When NaBiS2 (alloy, Fm-3m) is measured, the band gap is 1.4 eV (nanostructure, optical absorption). According to HSE06@PBE, tetragonal NaBiS₂ (sodium bismuth sulfide) (space group I4₁/amd, No. 141) (+2% (001) biaxial strain) has a calculated Eg (direct) of 1.373 eV.

According to PBE, orthorhombic MnPO₄ (manganese(III) phosphate) (space group Cmcm, No. 63) (+1% (001) biaxial strain) has a calculated bandgap of 0.00 eV.

In experiments on unstrained LiTaO3 (R3c), the band gap is 4.7 eV. According to HSE06, orthorhombic LiTaO₃ (lithium tantalate) (space group Cmcm, No. 63) (-2% (100) biaxial strain) has a calculated bandgap of 5.33 eV.

At the PBE level, monoclinic HfZr₆TiN₈ (hafnium zirconium titanium nitride) (space group P2/m, No. 10) shows a density of states within about 0.4 eV of the Fermi energy of 0.339 states/eV per atom.

At the LDA level, SnTe2 (space group P-3m1) shows a density of states within about 0.2 eV of the Fermi energy of 0.520 states/eV per atom and a mean Fermi velocity ⟨vF⟩ of 9.801 10⁵ m/s.

At the PBE level, monoclinic Hg₂MgZn₃Se₆ (mercury magnesium zinc selenide) (space group Cm, No. 8) shows a cell volume per atom of 26.8 A^3/atom.

At the r2SCAN level, PtSn4-type Sn₄Ir (remark: doubtful: it includes the strain energy of another functional's geometry) shows a ΔEf of -0.17 eV atom⁻¹.

At the rigid-ion Morse (force field) level, hexagonal MgCu₂ZrO₄ (magnesium copper zirconium oxide) (space group P6̄m2, No. 187) shows a K0 of 143 GPa.

According to PBEsol, hexagonal Na₂ThF₆ (sodium thorium fluoride) (space group P6̄2m, No. 189) has a C13 of 32.14 GPa, a C33 of 150.3 GPa, a C44 of 23.23 GPa, a Voigt-Reuss-Hill Poisson ratio ν_VRH of 0.317, a longitudinal wave velocity of the polycrystalline aggregate of 3.923 km/s and a transverse elastic wave velocity in the polycrystal of 2.030 km/s.

According to MACE-MPA-0 (machine-learned potential), L12 Pt3Zn (space group Pm-3m) has a K0 of 201 GPa.

At the LDA level, tetragonal TiNb intermetallic (space group I4₁/amd, No. 141) shows a density of states within about 0.2 eV of the Fermi energy of 1.701 states/eV per atom.

At the PBEsol level, trigonal CSi₅ (space group P3m1, No. 156) shows a C33 of 264.7 GPa, a C44 of 55.20 GPa, a Voigt-Reuss-Hill Poisson ratio ν_VRH of 0.267, an empirical Vickers hardness estimate of 8.420 GPa, a longitudinal wave velocity of the polycrystalline aggregate of 8.306 km/s and a transverse elastic wave velocity in the polycrystal of 4.680 km/s.

Experimentally, TiO2 (anatase, I41/amd) at ambient pressure has an electron mass of 1 m_e (approximate). According to PBEsol, anatase titanium dioxide (space group I4₁/amd, No. 141) (at 9 GPa) has a conduction-band effective mass of 0.52 m₀.

According to PBEsol, tetragonal LaCo₂C₂ (lanthanum cobalt carbide) (space group I4/mmm, No. 139) has a ΔEf of -0.24 eV atom⁻¹.

According to r2SCAN+D3(BJ), trigonal ordered InP₀.₅As₀.₅ (space group P3m1, No. 156) (remark: doubtful: the gap is so narrow that the bands may be inverted) has a conduction-band effective mass of 0.03 m₀.

At the vdW-DF-cx level, monoclinic PdNiGe₂ (palladium nickel germanide) (space group P2₁/m, No. 11) (-3% (010) biaxial strain) shows a density of states within about 0.2 eV of the Fermi energy of 0.329 states/eV per atom.